Simulation summary

Calculations on FeGaAl (I4mm) (at 4 GPa) with hybrid DFT (HSE06) yield a volume of 12 Å³/atom. Calculations on Y4Pt4GaSn (P4/mnc) with OFR2 yield a density of states within about 0.4 eV of the Fermi level of 0.554 states/eV per atom. Calculations on Fe5Pt4Ni (P4/mmm) with DFT (PBEsol) yield an energy of formation of -0.2 eV/atom. Calculations on Rh4Ru (R-3m) (on the lattice of Rh4Ni) with DFT (PBEsol) yield a density of states within about 0.2 eV of the Fermi level of 1.102 states/eV per atom. With TASK, we obtain for NaCuCdS2 (P3m1, #156) (at a pressure of 3 GPa) (remark: doubtful) a hole mass (harmonic mean over directions) of 0.473 m_e. Calculations on NbRu3O8 (C2/m, #12) (at a pressure of 20 GPa) with DFT (r2SCAN) yield a lattice constant a of 8.597 Å, a lattice constant b of 6.020 Å, a lattice constant c of 4.658 Å, a density of 7.221 g/cm³, a mean distance to the nearest neighbour of 1.923 Å and a shortest distance from Nb to its first shell of neighbours of 1.941 Å. Calculations on MnFe5Pd2 (Pmmm, #47) (under biaxial strain of +1% in the (001) plane) with DFT (r2SCAN) yield a lattice constant a of 4.176 Å, a lattice constant b of 4.232 Å, a lattice constant c of 6.020 Å, a density of 8.539 g/cm³, a mean distance to the nearest neighbour of 2.555 Å and a shortest distance from Fe to its first shell of neighbours of 2.525 Å. Calculations on L12 TiCo3 (Pm-3m) (+3% biaxial strain in the (110) plane, other dimensions held) with LDA+SOC yield a net moment of 0.6 μB/atom. With r2SCAN-L, we obtain for Cd3SnTe4 (Pm-3m, #221) ([110]–[001] shear strain: +0.75%) a computed band gap of 0.0 eV. With DFT (r2SCAN), we obtain for YAlO2S (P4mm, #99) (under biaxial strain of -1.2% in the (001) plane) a median energy of the optical transitions of 8.464 eV, an energy relative to the unstrained cell of 4.568 meV/atom and a mean in-plane stress, positive in tension of -4.100 GPa. Calculations on La3Ru2Ge3 (C2/m) with r2SCAN+D3(BJ) yield a density of states within about 0.2 eV of the Fermi level of 0.492 states/eV per atom. Calculations on Zr4GaPbC2 (P-6m2, #187) with SevenNet-l3i5 (machine-learned potential) yield a shear modulus (Hill average) of 59.42 GPa, a Young's modulus (Hill average) of 152.8 GPa, an elastic constant C11 of 200.9 GPa, an elastic constant C12 of 81.00 GPa, an elastic constant C13 of 78.70 GPa and an elastic constant C33 of 190.5 GPa. Calculations on fcc nickel with DFT (PBEsol) yield a density of states within about 0.2 eV of the Fermi level of 1.674 states/eV per atom, a mean Fermi velocity of 2.789 10⁵ m/s, a spin polarisation near the Fermi level of -79.91 %, a shear modulus (Hill average) of 105.7 GPa, a Young's modulus (Hill average) of 274.6 GPa and an elastic constant C11 of 312.6 GPa. In experiments on Ni (Fm-3m), the shear modulus is 76 GPa (typical value), the Young's modulus is 207 GPa (fcc, average) and the C11 is 246.5 GPa (single crystal, 293 K, adiabatic). Calculations on Pb3Hg3S2Se4 (P-3m1, #164) with PET-OMat-S (machine-learned potential) yield a volume of 26 Å³/atom. Calculations on Nb2W2S7Se (P3m1) with r2SCAN+D3(BJ) yield an energy of formation of -1.1 eV/atom. Calculations on Bi2GeO5 (Cmc2_1, #36) (under biaxial strain of -1.5% in the (001) plane) with hybrid DFT (HSE06) yield a computed band gap of 3.6 eV. In the lab, Bi2GeO5 (orthorhombic, Cmc21) shows an optical gap of 3.35 eV (powder, nanostructure, from absorption edge near 370 nm, nanosheet microflowers, UV-vis diffuse reflectance). With r2SCAN+rVV10, we obtain for 1T-hafnium(IV) selenide a volume of 25 Å³/atom. Calculations on SnY4S7 (P-3m1, #164) (using the SnBi4S7 cell parameters) with hybrid DFT (HSE06) yield a computed band gap of 2.1 eV. Calculations on Pb5Bi2OSe (P4/mmm, #123) (using the Ba5Bi2OSe cell parameters) with DFT (r2SCAN) yield a computed band gap of 0.0 eV. Calculations on B2 TiCo with DFT (r2SCAN) yield a volume of 13 Å³/atom. With WC, we obtain for Ni3Pd2Cu (P-3m1, #164) (at a pressure of 3 GPa) a net moment of 0.4 μB/atom. Calculations on C9H8BrNO (P-1, #2) (at a pressure of 8 GPa) with r2SCAN+D3(BJ) yield a lowest optical phonon at the zone centre (negative if imaginary) of 82.37 cm⁻¹. Calculations on SnMgS2 (I-42d) with hybrid DFT (HSE06) yield a volume of 28 Å³/atom. With DFT (PBEsol), we obtain for ZnSnP14 (Pnma) (+3% uniaxial strain along [010]) an energy relative to the unstrained cell of 7.725 meV/atom and a uniaxial stress, positive in tension of 4.303 GPa. Calculations on Mg8Cu5AuGe2 (C2/m, #12) (at a pressure of 2 GPa) with DFT (r2SCAN) yield a lattice constant a of 14.94 Å, a lattice constant b of 4.445 Å, a lattice constant c of 7.721 Å, a density of 5.610 g/cm³, a mean distance to the nearest neighbour of 2.687 Å and a shortest distance from Au to its first shell of neighbours of 2.734 Å. Calculations on RbKBi2P2O (I4mm, #107) with DFT (PBEsol) yield a volume of 27 Å³/atom. With MACE-MPA-0 (machine-learned potential), we obtain for ordered Ba0.5Ca0.5TiO3 (Pmm2, #25) (under biaxial strain of -2.4% in the (100) plane) a volume of 12 Å³/atom. With r2SCAN+D3(BJ), we obtain for C10H6N4O4 (Fmmm, #69) (at a pressure of 0.5 GPa) a lattice constant a of 5.805 Å, a lattice constant b of 8.869 Å, a lattice constant c of 17.11 Å, a density of 1.856 g/cm³, a mean distance to the nearest neighbour of 1.178 Å and a shortest distance from N to its first shell of neighbours of 1.053 Å. In the lab, C10H6N4O4 (Fmmm) shows a = 6.117, b = 8.97, c = 17.25 Å (293 K, diffraction, on the paper's own axes). Calculations on ordered TiP0.5Sb0.5 (P6_3/mmc, #194) (uniaxial strain ε = -2% along [11-20]) with MVS yield a reflectance at 589 nm of 43.66 %, a refractive index at 589 nm of 2.909, an extinction coefficient at 589 nm of 2.318, a refractive index at 193 nm of 1.886 and an extinction coefficient at 193 nm of 1.944. With r2SCAN+D3(BJ), we obtain for ZrAs2O6F2 (P-3m1, #164) a volume of 15 Å³/atom. With r2SCAN+D3(BJ), we obtain for CIF3 (iodotrifluoromethane) (Cmc2_1, #36) (under biaxial strain of -0.75% in the (010) plane) a volume of 19 Å³/atom. Calculations on TaTi3Al8 (Cm) with hybrid DFT (HSE06) yield a computed band gap of 0.0 eV.